{"compound": "LuAuAg", "space_group": "I4mm, No. 107", "method": "HSE06 hybrid DFT", "mean atomic volume [A^3/atom]": 20.3}
{"compound": "Ru3Pd3Al5Sn", "space_group": "Cmm2, No. 35", "system": "+1% (001) biaxial strain", "method": "r2SCAN meta-GGA", "theoretical Eg [eV]": 0.00}
{"compound": "NbCo3Si5", "space_group": "I-4m2, No. 119", "method": "HSE06 hybrid DFT", "ΔHf [eV/atom]": -0.31}
{"compound": "MnInF6", "space_group": "R-3m", "method": "DFT (PBEsol)", "softest optical mode frequency at q = 0 (negative if unstable) [1/cm]": -80.64}
{"compound": "HfCoGa2", "space_group": "Cmcm, No. 63", "method": "DFT (PBEsol)", "mean atomic volume [A^3/atom]": 14.7, "lab value": "HfCoGa2 (I4mm): volume 15.17 Å³/atom (diffraction)"}
{"compound": "RuIr2Co", "space_group": "Pmmm, No. 47", "system": "spiral order, spins rotating in 120° steps", "method": "DFT (PBEsol)", "remark": "doubtful", "total magnetic moment per atom [μB per atom]": 0.00}
{"compound": "TiSnPt2S8", "space_group": "C2/m, No. 12", "system": "uniaxial strain ∥ [001]: +0.8%", "method": "GFN1-xTB (tight binding)", "remark": "doubtful", "electron band mass [m_0]": 0.95}
{"compound": "Ni5AlSe2", "space_group": "I4/mmm", "system": "+2.25% biaxial strain in the (001) plane", "method": "PBEsol+DMFT", "maximum PM-phase persistent d-shell moment [Bohr magnetons]": 0.093, "maximum equal-time d-shell moment [Bohr magnetons]": 1.020, "m*/m_band": 1.424}
{"compound": "PbCdSeTe", "space_group": "P-4m2", "method": "r2SCAN meta-GGA", "crystal density [g/cm³]": 5.809, "average distance from each atom to its closest neighbor [angstrom]": 2.827, "unit-cell parameter a [angstrom]": 4.664, "c lattice constant [angstrom]": 13.83, "average distance from the Pb site to its 4 nearest neighbors [angstrom]": 3.045}
{"compound": "As4N6O", "space_group": "Pnnm", "method": "r²SCAN+D4", "theoretical direct band gap [eV]": 3.042}
{"compound": "Ag2P2O7", "space_group": "C2/m, No. 12", "method": "MACE-MPA-0 (machine-learned potential)", "G_VRH [GPa]": 22.49, "polycrystalline Young's modulus (Hill) [GPa]": 57.65, "Poisson's ratio νH in the Hill approximation": 0.281, "longitudinal sound velocity vl (polycrystalline) [km s⁻¹]": 4.158, "S-wave velocity of the polycrystalline material [km s⁻¹]": 2.293, "Debye temperature derived from elastic moduli [K]": 317.6}
{"compound": "ZrMoSi", "space_group": "I4/mmm, No. 139", "method": "PET-OMat-S (machine-learned potential)", "B0 [GPa]": 172}